DFT results

Task: estimate the PW91 result for the (100) face of low cristobalite (silica) (thickness t = 7.6 Å).
Answer: calculated smallest direct gap 5.522 eV
As measured, bulk SiO2 (P42/mnm) has an optical gap of 8.75 eV (single crystal, 290 K, optical absorption threshold).